wurtzite BeO (10-10) (P6_3mc), 18.7 Å slab; HSE06@PBE; theoretical direct band gap: 7.423 eV [measured: bulk BeO (wurtzite, P63mc): band gap = 10.6 eV]
WMo3S8 (Pmm2), Sc substituting for Mo (site 2 of 3), 1 in 6; PBE+D3(BJ); length of lattice vector a: 3.200 Å; length of lattice vector b: 11.95 Å; unit-cell edge length c: 5.543 Å; average nearest-neighbor distance at the 6-coordinate dopant site: 2.479 Å; atomic volume change ΔΩ/Ω_0: 2.087 %
rock salt HfN (001) (Fm-3m), 11.3 Å slab; DFT-PBEsol; electronic density of states near the Fermi level (within about 0.2 eV): 0.321 states/eV per atom
w-BN, neutral vacant B site (Va_{B}), calculated in a cell of 48 atoms; DFT-PBE; net spin magnetization integrated over the cell: 3 Bohr magnetons; highest spin moment of any atom: 0.350 Bohr magnetons
BiSb3Te6, I-for-Te substitution (I_{Te}) (site 2 of 6) in a sheet, 1 of 12 replaced; DFT-r2SCAN (remark: doubtful: it includes the strain energy of another functional's geometry); substitution energy: 0.26 eV
GeSb2Se2Te2 (R3m); DFT-PBE (remark: doubtful: it includes the strain energy of another functional's geometry); formation enthalpy: -0.18 eV atom⁻¹
Mn3Sn (P63/mmc), (0001) surface, 8.6 Å film; DFT-PBE; total magnetic moment per atom: 1.76 μ_B/atom
ordered In0.5Ga0.5Se (P-3m1), Pb-for-In substitution (Pb_{In}), 1 of 8 replaced; DFT (LDA) (remark: doubtful); net spin magnetization integrated over the cell: 0.493 Bohr magnetons; highest spin moment of any atom: 0.076 Bohr magnetons
GaBi2AlO6 (R3); SevenNet-l3i5 (machine-learned potential) (remark: doubtful: the cell and its end members may not have kept one structure); E_mix (ref. Bi3AlO6 and Ga3AlO6, both R3): -50.20 meV atom⁻¹
α-AgGaO2 (R-3m); DFT-r2SCAN; length of lattice vector a: 2.991 Å; unit-cell edge length c: 18.63 Å; crystal density: 7.232 g/cm^3; ⟨d_NN⟩: 2.024 Å; closest atom–atom distance: 1.998 Å [measured: a = 2.991, c = 18.555 Å (3-layer polytype, powder XRD)]
ordered Ge1.5Si1.5N4 (Pm); DFT-PBEsol; length of lattice vector a: 7.813 Å; length of lattice vector b: 2.994 Å; unit-cell edge length c: 7.844 Å; crystal density: 4.316 g/cm^3; ⟨d_NN⟩: 1.762 Å; cell angle beta (conventional cell): 119.7 °
BaAg2GeSe4 (I222); DFT-PBEsol; theoretical bandgap: 0.00 eV [measured: band gap = 1.57 eV (298 K, diffuse reflectance)]
HfTi2N3 (110) (I4/mmm), 8.7 Å slab; DFT-r2SCAN; electronic density of states near the Fermi level (within about 0.2 eV): 0.463 states/eV per atom
CsKSnCl6 (110) (F-43m), 7.4 Å slab; PBE0@PBE; theoretical bandgap: 4.88 eV
Heusler LuAu2In; DFT-PBE; electronic density of states near the Fermi level (within about 0.4 eV): 0.373 states/eV per atom
CdHgSTe (11-20) (P3m1), 4.4 Å slab; DFT-HSE06; EA: 3.41 eV